First-principles data

crystal  space group  case  observed  method  mean atomic volume [A^3/atom]
VCoSi (vanadium cobalt silicide)  P6$_{3}$mc  -  VCoSi (Pnma): volume 12.23 Å³/atom (293 K, diffraction)  DFT (PBEsol)  11.9
K$_{2}$AgSb (potassium silver antimonide)  Cmcm  -2.25% uniaxial strain parallel to [100]  unstrained K2AgSb (C2221): volume 33.97 Å³/atom (diffraction)  DFT (PBEsol)  32.6
WAg$_{2}$Ni intermetallic  P4/mmm  -  -  DFT (PBEsol)  15.0
Zr$_{2}$Nb$_{2}$CoIrSi$_{4}$  C222  -  -  DFT (r2SCAN)  16.3
SrCa2Si  P4/mmm  -  -  HSE12s  35.0
ordered AlP$_{0.75}$As$_{0.25}$  R3m  biaxially strained by -1.5% in the (0001) plane  -  PET-OMat-S (machine-learned potential)  21.0
Hg$_{3}$ZnS$_{2}$Te$_{2}$  Pmm2  -  -  DFT-LDA  27.4
LiLaS$_{2}$ (lithium lanthanum sulfide)  R$\bar{3}$m  -  -  DFT (r2SCAN)  23.1
Hf$_{2}$MoN$_{3}$ (hafnium molybdenum nitride)  Immm  -  -  SG4  10.8
Ba2Zn4AlGaIn2  Amm2  -  -  DFT (r2SCAN)  24.0
SrAgO$_{2}$ (strontium silver oxide)  P4/mmm  -0.8% uniaxial strain parallel to [001]  -  r²SCAN+D4  14.6
Cs$_{3}$RbTeHI  I4mm  -  -  hybrid DFT (HSE06)  47.1